DFT results

When GaSe (P63mc) is measured, the band gap is 2.3 eV (film, 3 layers, 77 K, scanning tunnelling spectroscopy). According to SCAN, delta-GaSe (space group P6₃mc, #186) (-2% uniaxial strain along [11-20]) has a theoretical smallest direct gap of 1.555 eV. At the PBEsol level, tetragonal zircon BiVO₄ (space group I4₁/amd, #141) (+1.5% uniaxial strain along [001]) shows a theoretical smallest direct gap of 2.480 eV. According to r2SCAN, LaHTe2 (space group P21/m) (remark: without LO-TO splitting) has a highest zone-center phonon of 2099 cm-1. According to PET-OMAD-S (machine-learned potential), Sc₄Sb₃As (space group Pm3̄m, #221) has a bulk modulus of 74 GPa. At the PET-OMat-S (machine-learned potential) level, CsCl-type RuZr (remark: without LO-TO splitting) shows a highest zone-center phonon of 171 cm-1. At the PBEsol+DMFT level, MnPtNi₄ (space group P2/m, #10) shows a largest lasting moment of a d shell in the paramagnet of 3.688 μB and a largest instantaneous moment of a d shell of 3.827 μB. At the r²SCAN+SOC level, Ag₂SbTe (space group P6̄m2, #187) shows a density of states within about 0.2 eV of the Fermi level of 0.501 states/eV per atom. According to r2SCAN, LaRu₂Ga₃ (space group P6/mmm, #191) has a resistivity at 300 K of 52 μΩ cm. According to PET-OMat-S (machine-learned potential), Zr₂PdAl₃ (space group R3̄m, #166) has an elastic constant C44 of 73.06 GPa, a Poisson's ratio (Hill average) of 0.244, a longitudinal speed of sound in a polycrystal of 6.117 km/s, a transverse speed of sound in a polycrystal of 3.560 km/s and an elastic Debye temperature of 452.9 K. According to r2SCAN, Hf3NbBi2P2 (space group P3m1) has a formation energy of -0.8 eV/atom. At the DSH level, Sc₂InAlN₄ (space group Pm, #6) (-2% uniaxial strain along [010]) shows a theoretical smallest direct gap of 3.494 eV. At the HSE06 level, HfCuAl (space group Immm, #71) shows a density of states within about 0.2 eV of the Fermi level of 0.522 states/eV per atom. According to WC, Mo₂WAl₉ (space group Fmmm, #69) has a volume of 15 Å³/atom. At the HSE06 level, MgHg₂ZnS₄ (space group R3m, #160) shows a lattice constant a of 4.052 Å, a lattice constant c of 39.76 Å, a density of 5.454 g/cm³ and a mean distance to the nearest neighbour of 2.442 Å. At the HSE06+D3(BJ) level, TaTiMoS6 (space group P3m1) shows a density of states within about 0.2 eV of the Fermi level of 0.251 states/eV per atom. When unstrained BN (F-43m) is measured, the thermal conductivity is 760 W/(m K) (300 K). When unstrained BN (cubic, F-43m) is measured, the thermal conductivity is 749 W/(m K) (300 K). When unstrained BN (zincblende, F-43m) is measured, the thermal conductivity is 7.4 W/(cm K), or 740 W/(m K). According to r2SCAN, BN (space group F-43m) (-1% biaxial strain in the (111) plane) has a lowest optical phonon at the zone centre (negative if imaginary) of 1042 cm⁻¹, a mean lattice thermal conductivity at 300 K of 904.1 W/(m K), a lattice thermal conductivity across the c axis at 300 K of 905.9 W/(m K), a lattice thermal conductivity along the c axis at 300 K of 900.6 W/(m K) and a mean lattice thermal conductivity at 300 K with a single isotope of each element of 2006 W/(m K). According to rVV10, ZrHfSe₂Te₂ (space group P2/m, #10) has a density of states within about 0.2 eV of the Fermi level of 0.162 states/eV per atom. At the PET-OMAD-S (machine-learned potential) level, Ti₂Zn₂InGa (space group P6̄m2, #187) shows a formation energy of -0.2 eV/atom. According to PBEsol, zinc-blende CdS (space group F-43m) (+2% uniaxial strain along [001], other dimensions held) has an energy relative to the unstrained cell of 2.263 meV/atom and a uniaxial stress, positive in tension of 1.458 GPa. According to HSE06, CdZn₃Se₂Te₂ (space group R3m, #160) (+1.5% uniaxial strain along [11-20]) has a mean transverse strain of -0.431 %. At the RPA@r²SCAN level, Zr₂AuCu (space group P4/mmm, #123) (remark: doubtful: it includes the strain energy of another functional's geometry) shows a formation energy of -0.3 eV/atom. At the PBEsol+SOC level, BeMn₃O₆ (space group R3, #146) shows a largest spin moment on one atom of 4.199 μB and a largest orbital moment on one atom, in size of 0.018 μB. According to PBEsol, TiMnRhGe (space group F4̄3m, #216) has a formation energy of -0.6 eV/atom. At the r2SCAN level, MgCdZn₂TeSe₃ (space group Cm, #8) (+1.5% shear strain between [010] and [001]) shows a theoretical band gap of 1.7 eV. According to HISS, Nb₃B₄ (space group Immm, #71) (+3% shear strain between [010] and [001]) has a density of states within about 0.2 eV of the Fermi level of 0.237 states/eV per atom, an energy relative to the unstrained cell of 7.685 meV/atom and a shear stress of 8.073 GPa. At the PET-MAD-S 1.6 (machine-learned potential) level, CsRbHBr (space group R3m) shows a volume of 37 Å³/atom. According to PBEsol, In₂AlNSb₂ (space group P3m1, #156) (at 2 GPa) has a density of states within about 0.2 eV of the Fermi level of 0.223 states/eV per atom, a Drude plasma energy (mean over directions) of 2.349 eV, a Drude plasma energy (in the basal plane) of 2.620 eV, a Drude plasma energy (along c) of 1.681 eV, a resistivity times mean free path, ρλ (mean over directions) of 52.22 10⁻¹⁶ Ω m² and a resistivity times mean free path, ρλ (in the basal plane) of 43.17 10⁻¹⁶ Ω m². According to HSE06, CsLaSTe (space group R3m, #160) has a theoretical band gap of 2.3 eV. At the PBEsol level, In4N2PAs (space group P3m1) shows a density of states within about 0.2 eV of the Fermi level of 0.114 states/eV per atom. At the r2SCAN level, In₂Ga₃P₅ (space group R3m, #160) shows a lowest optical phonon at the zone centre (negative if imaginary) of 45.45 cm⁻¹, a mean lattice thermal conductivity at 300 K of 30.66 W/(m K), a lattice thermal conductivity across the c axis at 300 K of 34.60 W/(m K) and a mean lattice thermal conductivity at 300 K with a single isotope of each element of 31.48 W/(m K). According to PBEsol, La₂Ge₂Se (space group R3̄m, #166) (remark: without LO-TO splitting) has a highest zone-center phonon of 200 cm-1. According to HSE06, MgIn₂SnN₄ (space group I4̄2m, #121) has a lowest optical phonon at the zone centre (negative if imaginary) of 141.2 cm⁻¹.